DFT results

According to PBE, W2NbS6 (Cm, #8) (remark: doubtful: it includes the strain energy of another functional's geometry) has a formation energy from the elements of -0.87 eV per atom.
At the PBEsol level, the (010) marcasite FeTe2 surface (Pnnm, #58) (thickness t = 6.2 Å) shows a density of states within about 0.2 eV of the Fermi energy of 1.255 states/eV per atom, a spin polarisation of the electronic states near the Fermi level of -82.43 % and a maximum site-projected spin moment of 1.721 μB.
At the PBE+rVV10L level, the V_{Sr}^{0} defect in ZrSrAs2 (R-3m, #166) (pure-element reservoirs, 28-atom supercell) (remark: doubtful: it includes the strain energy of another functional's geometry) shows a formation energy E_f of 3.84 eV.
According to PBEsol, PtNi (R-3m, #166) has a net spin moment of 0.51 μB per atom. In experiments on Ni0.5Pt0.5 (alloy, Fm-3m), the saturation moment per atom is 0.22 μB (average moment per atom).
According to PET-OMat-S (machine-learned potential), NbScC2 (R-3m, #166) has a c44 of 165.4 GPa.
According to PBEsol, the (110) Al5Ni2PtRu2 surface (P4/mmm, #123) (thickness t = 6.4 Å) has a density of states within about 0.2 eV of the Fermi energy of 0.515 states/eV per atom.
According to MACE-MPA-0 (machine-learned potential), anti-K2NiF4-type Sr4Sb2O has a formation energy from the elements of -1.62 eV per atom.
According to LDA, the V_{Ge}^{0} defect (4-fold site) in GeSi2N4 (R3m, #160) (supercell size: 28 atoms) has a theoretical maximum gap around the Fermi energy of 2.268 eV and a theoretical HOMO-LUMO energy gap ΔEHL of 0.000 eV.
According to MACE-MPA-0+D3(BJ) (machine-learned potential), NbTaMgO6 (P4_2nm, #102) (remark: without LO-TO splitting) has a highest phonon wavenumber at q = 0 (without LO–TO splitting) of 861 cm⁻¹.
At the LDA level, Cd2Zn8TeS5Se4 (Pm) shows a volume per atom of 21.7 Å³ per atom.
At the PBE level, the (111) surface of HfRh3 (Pm-3m) (4.5 Å film) shows a workfunction of 4.55 eV.
According to PBE, Si3Ge3N8 (Pm, #6) has a one-third of the trace of the high-frequency dielectric tensor of 4.714 and a static refractive index n(0) averaged over directions of 2.171.
At the rev-vdW-DF2 level, a sheet of ReAg2Cl6 (R-3) (2 layers) shows a mean nearest-neighbour distance of 2.414 Å, an out-of-plane distance between the outermost atoms of 8.362 Å and an average layer-to-layer distance of 5.470 Å.
At the PBEsol level, a (0001)-cut slab of Ni2Co (~12 Å thick ({111} of the parent cubic lattice)) shows a density of states within about 0.2 eV of the Fermi energy of 1.295 states/eV per atom, a spin polarisation of the electronic states near the Fermi level of -75.08 % and a maximum site-projected spin moment of 1.707 μB.
According to PBEsol, a free-standing 2D crystal of BiSbTe3 has an electron affinity (EA) of 4.52 eV.
At the revTPSS level, the (11-20) SnPb4S2Se3 surface (R-3m, #166) (thickness t = 8.6 Å) (remark: doubtful: it includes the strain energy of another functional's geometry) shows a specific surface energy of 0.31 J/m².
According to PBE, the (11-20) Sn2Ni2ZrHf surface (R3m, #160) (thickness t = 6.4 Å) (remark: doubtful: it includes the strain energy of another functional's geometry) has a specific surface energy of 2.03 J/m².
At the MACE-MPA-0 (machine-learned potential) level, ZrO2 (Pnma, #62) shows a volume per atom of 21.9 Å³ per atom. Experimentally, ZrO2 (P21/c) has a volume of 11.88 Å³/atom (diffraction).
At the PET-OMAD-S (machine-learned potential) level, the Si_{Al} defect in AlTi4C2As (P-6m2, #187) (substitution level 1/4) shows a ΔE_sub of -0.51 eV.
According to PET-OMat-S (machine-learned potential), AlPtCo2 (I4/mmm, #139) has a bulk modulus K of 166 GPa.
At the r2SCAN level, orthorhombic PdGe shows a density of states within about 0.4 eV of the Fermi energy of 0.260 states/eV per atom.
According to LDA, Al2CoRu (P4/mmm, #123) (remark: doubtful: it includes the strain energy of another functional's geometry) has a formation energy from the elements of -0.62 eV per atom.
At the PBE level, HfZrNb2O8 (I-42m) (remark: doubtful: it includes the strain energy of another functional's geometry) shows a formation energy referenced to the P-4m2 phases of ZrNbO4 and HfNbO4 of 0.308 meV atom⁻¹.
At the PBE level, the Mo_{V} defect in V (Im-3m, #229) (substitution level 1/32) shows a density of states within about 0.4 eV of the Fermi energy of 1.578 states/eV per atom.
At the PBE level, ZnScInO4 (R3m, #160) shows a theoretical maximum gap around the Fermi energy of 1.936 eV and a theoretical HOMO-LUMO energy gap ΔEHL of 1.936 eV.
According to PBE+D3, the F_{i}^{0} defect in GeSi3O8 (C2, #5) (pure-element reservoirs, 24-atom supercell) (remark: doubtful: it includes the strain energy of another functional's geometry) has a formation energy E_f of 0.10 eV.
According to LDA, a free-standing 2D crystal of WNbTeS3 (remark: doubtful) has a workfunction of 5.91 eV.
At the r2SCAN+D3(BJ) level, a free-standing 2D crystal of tolbachite (CuCl2) (1-layer) shows a mean nearest-neighbour distance of 2.278 Å, an out-of-plane distance between the outermost atoms of 2.727 Å, a lattice constant a of 3.299 Å and a cell parameter along the b axis of 6.799 Å.
At the r2SCAN+SOC level, TiAg2BaS4 (I222, #23) shows a conduction-band effective mass of 0.72 m_e.
At the optB88-vdW level, ZnBe5O6 (Cm, #8) (remark: doubtful: the cell isn't fully relaxed) shows a theoretical bandgap energy of 4.18 eV.
At the r2SCAN level, NbTa2TiC4 (P-1, #2) shows a lattice constant a of 3.142 Å, a cell parameter along the b axis of 5.439 Å, a lattice parameter c of 5.440 Å, a density of 10.44 g/cc, a mean nearest-neighbour distance of 2.202 Å and an average distance from Ti to its 6 nearest neighbors of 2.209 Å.
According to PBEsol, the (110) fluorite-type LuH2 surface (thickness t = 5.3 Å) has a specific surface energy of 1.42 J/m².